Computed values

When LaMn3Ga2 [P6/mmm] is calculated with PBE, the ΔHf is -0.16 eV per atom.
When a 2D slab of GeP is calculated with HSE06, the calculated smallest direct gap is 2.661 eV.
Measurements on Ni3Fe (Pm-3m) find a = 3.545 Å (diffraction). We ran LDA on L12 Ni3Fe [Pm-3m] and found that its lattice constant a is 3.449 Å, its density is 9.386 g/cm3, its ⟨dNN⟩ is 2.439 Å, its min. Ni–1NN distance is 2.439 Å and its maximum distance from Ni to its first-shell neighbors is 2.439 Å.
We ran PET-OMat-S (machine-learned potential) on NiAuSi2 [Pmn21] (remark: without LO-TO splitting) and found that its highest Γ-point phonon frequency is 375 1/cm.
When CdHfCl6 [R-3m] is calculated with rev-vdW-DF2 (remark: doubtful), the lattice constant a is 12.07 Å.
Experiment gives TiS (P63/mmc) a volume of 15.18 Å³/atom (diffraction). When TiS [P63/mmc] is calculated with PBEsol, the average volume per atom is 14.3 Å³/atom.
When CsCu2Cl3 [Cmcm] is calculated with PBE, the average electron effective mass is 0.44 mₑ.
When VOTe [Cmmm] is calculated with PET-OMat-S (machine-learned potential), the Hill-averaged shear modulus GH is 40.86 GPa and the Hill Young's modulus EH is 106.6 GPa.
We ran HSE06@PBE on ZnCdIn4Se8 [C2] (uniaxial strain ∥ [001]: +1%, transverse dimensions constant) and found that its calculated VBM–CBM gap is 1.74 eV.
We ran PBE+D3 on CaIn2Si2 [P4mm] (+2% biaxial strain parallel to (001)) (remark: doubtful) and found that its density of states N(E) averaged over approximately EF ± 0.2 eV is 0.201 states/eV per atom.
We ran PBE on Co2FeMg [Fm-3m] and found that its ΔHf is 0.06 eV per atom.
We ran PBE on ordered AuCl0.25I0.75 [Cm] (at 0.5 GPa) and found that its calculated smallest direct gap is 1.851 eV.
When La2O2Te (I4/mmm) is measured, the volume is 22.26 Å³/atom (diffraction). When La2O2Te [I4/mmm] is calculated with PET-OMat-S (machine-learned potential), the average volume per atom is 22.6 Å³/atom.
We ran SevenNet-0 (machine-learned potential) on TiRuIr2O8 [Cmm2] ([010] axis strained uniaxially by +1.6%) and found that its average volume per atom is 11.0 Å³/atom.
When Y3Ti3Al2C2 [P4mm] is calculated with PBE, the average volume per atom is 18.8 Å³/atom.
We ran PBEsol on AuCrO2 [C2/m] and found that its average volume per atom is 11.6 Å³/atom.
When ordered Sn0.5Si0.125Ge0.375 [P3m1] (+3% biaxial strain parallel to (0001)) is calculated with PBEsol, the perpendicular strain ε⊥ along the (0001) normal is -1.548 %.
When Fe2Pt3Pd3 [P4mm] (-2.25% biaxial strain parallel to (001)) is calculated with PBE, the perpendicular strain ε⊥ along the (001) normal is 2.814 %.
We ran LDA (VWN) on a 2D slab of VReS4 (+1% in-plane biaxial strain) and found that its average electron effective mass is 0.51 mₑ.
We ran GFN1-xTB (tight binding) on ordered InP0.25As0.75 [P3m1] and found that its Hill-averaged shear modulus GH is 15.48 GPa, its Hill Young's modulus EH is 42.54 GPa, its stiffness matrix element C11 is 76.92 GPa, its stiffness matrix element C12 is 49.18 GPa, its stiffness matrix element C13 is 38.98 GPa and its stiffness matrix element C33 is 100.8 GPa.
When PbSiCSn [P3m1] (at 4 GPa) is calculated with rev-vdW-DF2, the average volume per atom is 19.3 Å³/atom.
We ran r²SCAN on WCo3Si8 [Cmmm] and found that its density of states N(E) averaged over approximately EF ± 0.4 eV is 0.434 states/eV per atom.
We ran PBEsol+D3(BJ) on LaAg2 [Imma] (+3% biaxial strain in the (010) plane) and found that its calculated VBM–CBM gap is 0.00 eV.
When PdRuOs4 [Cmme] is calculated with r²SCAN (remark: doubtful: it includes the strain energy of another functional's geometry), the ΔHf is 0.59 eV per atom.
When a sheet of TiSSe (+3% uniaxial strain in its plane, at right angles to a shortest lattice vector) is calculated with GFN1-xTB (tight binding), the strain-induced change in total energy is 3.884 meV per atom and the in-plane uniaxial stress (+ tensile, − compressive) is 1.181 N/m.
When W3MoGe3Si5 [P4mm] is calculated with PET-OMAD-S (machine-learned potential), the average volume per atom is 13.9 Å³/atom.
We ran HSE06@PBE on SnGe3SSe3 [Pm] (+3.6% uniaxial strain along [010], other dimensions held) and found that its calculated smallest direct gap is 1.329 eV.
In the lab, unstrained SiC (51-layer polytype, R3m) shows a volume of 10.34 Å³/atom (diffraction). When 51R-SiC (+4.5% biaxial strain parallel to (0001)) is calculated with PET-OMat-S (machine-learned potential), the average volume per atom is 11.4 Å³/atom.
When ordered GaSe0.5S0.5 [P3m1] is calculated with MACE-MPA-0+D3(BJ) (machine-learned potential), the average volume per atom is 23.5 Å³/atom.
We ran PBEsol on TiIrNi2Si4 [Pm] and found that its average volume per atom is 12.7 Å³/atom.
When TiIrO4 [Pmmm] is calculated with rSCAN, the density of states N(E) averaged over approximately EF ± 0.4 eV is 0.246 states/eV per atom.
When Nb4SeTe7 [Pm] is calculated with rev-vdW-DF2, the average distance from the Nb site to its 6 nearest neighbors is 2.782 Å.